DFT results

| compound | space group | case | experimental value | method | remark | result |
|---|---|---|---|---|---|---|
| Rb2CaSe2O8 | R-3m | -2.25% biaxial strain in the (0001) plane, other dimensions held | - | TASK | doubtful | hole mass (harmonic mean over directions) 4.272 m_e |
| CaF2 | Fm-3m | +3% biaxial strain in the (110) plane | unstrained CaF2 (Fm-3m): volume = 13.50 Å³/atom (100 K, diffraction) | HSE06 | - | volume 14.1 Å³ per atom |
| AmO$_{2}$ (americium oxide) | I4$_{1}$/amd | - | AmO2 (Fm-3m): volume = 12.95 Å³/atom (diffraction) | r²SCAN-L | - | volume 17.1 Å³ per atom |
| O$_{5}$SbSrV | P$\bar{1}$ | - | - | PBEsol | - | hole mass (harmonic mean over directions) 1.618 m_e |
| GaAlSe$_{2}$ (gallium aluminum selenide) | I4/mcm | - | - | PET-MAD-S 1.6 (machine-learned potential) | without LO-TO splitting | highest zone-center phonon frequency 420 cm⁻¹ |
| AsSb$_{3}$Se$_{3}$ | R$\bar{3}$m | on the lattice of Sb3AsTe3 | - | r²SCAN+D3(BJ) | - | density of states within about 0.4 eV of the Fermi level 0.134 states/eV per atom |
| Zr$_{2}$Co$_{3}$NiSi$_{4}$ (zirconium cobalt nickel silicide) | C222 | - | - | WC | doubtful: it includes the strain energy of another functional's geometry | formation energy -0.86 eV per atom |
| ZrCo$_{5}$NiGe$_{6}$ (zirconium cobalt nickel germanide) | Cmm2 | - | - | v2-sregTM | - | density of states within about 0.4 eV of the Fermi level 0.640 states/eV per atom; spin polarisation near the Fermi level 7.67 %; largest spin moment on one atom 0.289 μB |
| CdSn$_{2}$O$_{3}$ (cadmium tin oxide) | P4mm | - | - | rev-vdW-DF2 | - | volume 17.9 Å³ per atom |
| RuRhCo6 | Pmm2 | -2% biaxial strain in the (001) plane | - | PBEsol | doubtful | energy relative to the unstrained cell 14.11 meV/atom |
| intermetallic RuCu$_{3}$Al$_{3}$ | R3m | +2% uniaxial strain along [11-20], other dimensions held | - | PET-MAD-S 1.6 (machine-learned potential) | - | energy relative to the unstrained cell 2.887 meV/atom; uniaxial stress, positive in tension 3.394 GPa |
| Mg$_{2}$S$_{3}$SeZn$_{2}$ | R$\bar{3}$m | - | - | GW (G0W0@HSE06) | - | calculated smallest direct gap 2.121 eV |
| SrCaPb$_{2}$Se$_{4}$ (strontium calcium lead selenide) | Imma | - | - | MACE-MPA-0 (machine-learned potential) | - | bulk modulus 43 GPa |
| WTiSi$_{2}$ (tungsten titanium silicide) | Pmn2$_{1}$ | -1.2% biaxial strain in the (010) plane | - | r2SCAN | - | volume 14.3 Å³ per atom |
| nitronium nitrate (N$_{2}$O$_{5}$) | - | - | - | LMBJ | doubtful | hole mass (harmonic mean over directions) 6.748 m_e |
| intermetallic Sc$_{2}$Fe$_{2}$CoAl | C2/m | - | - | PBEsol | - | lattice constant a 8.564 Å; lattice constant b 4.917 Å; lattice constant c 4.901 Å; density 5.624 g/cm³; mean distance to the nearest neighbour 2.586 Å; β of the conventional cell 124.6 ° |
| Nb6MoRu | Cmmm | - | - | PBEsol | - | volume 16.6 Å³ per atom |
| Hf4TiNbN6 | P3m1 | - | - | PET-OMat-S (machine-learned potential) | - | elastic constant C44 173.6 GPa; Poisson's ratio (Hill average) 0.275; longitudinal speed of sound in a polycrystal 6.175 km/s; transverse speed of sound in a polycrystal 3.441 km/s; elastic Debye temperature 509.2 K |
| Al$_{2}$As$_{5}$In$_{4}$P | P3m1 | - | - | PBEsol | - | bulk modulus 62 GPa |
| ScY$_{2}$Ga$_{2}$N$_{5}$ (scandium yttrium gallium nitride) | Imm2 | on the lattice of ScIn2Ga2N5 | - | PBEsol | - | shear modulus (Hill average) 19.62 GPa; Young's modulus (Hill average) 56.79 GPa; Poisson's ratio (Hill average) 0.448; longitudinal speed of sound in a polycrystal 6.233 km/s; transverse speed of sound in a polycrystal 1.921 km/s |
| C$_{12}$H$_{8}$O$_{2}$S | C2/c | - | - | HSE06+D3 | - | shortest distance from O to its first shell of neighbours 1.434 Å; longest distance from O to its first shell of neighbours 1.434 Å |
| intermetallic Nb$_{15}$V | Cmmm | +2.25% shear strain between [001] and [100] | - | r2SCAN | doubtful | energy relative to the unstrained cell 0.511 meV/atom |
| intermetallic V$_{2}$MnAl | P4$_{2}$/mmc | - | - | PET-OMat-S (machine-learned potential) | without LO-TO splitting | highest zone-center phonon frequency 415 cm⁻¹ |
| cubic O$_{3}$SnSr | - | +1.5% biaxial strain in the (111) plane | - | CHGNet 0.3.0 (machine-learned potential) | - | energy relative to the unstrained cell 4.231 meV/atom; mean in-plane stress, positive in tension 3.064 GPa |
| intermetallic LaZnGa | Imma | - | - | HSE06 | - | calculated band gap 0.00 eV |
| SrCO3 | R32 | - | SrCO3 (Pnma): volume = 12.95 Å³/atom (diffraction) | r2SCAN | - | volume 14.5 Å³ per atom |
| InAlSe2 | Cm | - | - | r2SCAN | - | bulk modulus 20 GPa |
| BiH3 | Ama2 | - | - | sX-LDA | - | calculated band gap 2.32 eV |
| chalcopyrite CdP$_{2}$Sn | - | - | a = 5.9, c = 11.52 Å, density = 4.85 g/cm³ (chalcopyrite, 298 K, X-ray) | r2SCAN | - | lattice constant a 5.933 Å; lattice constant c 11.60 Å; density 4.769 g/cm³; mean distance to the nearest neighbour 2.536 Å |
| C$_{4}$H$_{14}$Cl$_{2}$CoN$_{2}$O$_{6}$ | P2$_{1}$/c | - | - | HSE06 | - | calculated band gap 4.93 eV |
| Ba$_{3}$SrRh$_{2}$O$_{9}$ (barium strontium rhodium oxide) | P$\bar{3}$m1 | at 3 GPa | - | PBEsol | - | volume 14.8 Å³ per atom |
| Mg6Zr3Sc5 | Amm2 | Amm2 order with 62% unlike pairs | - | r2SCAN | - | volume 23.3 Å³ per atom |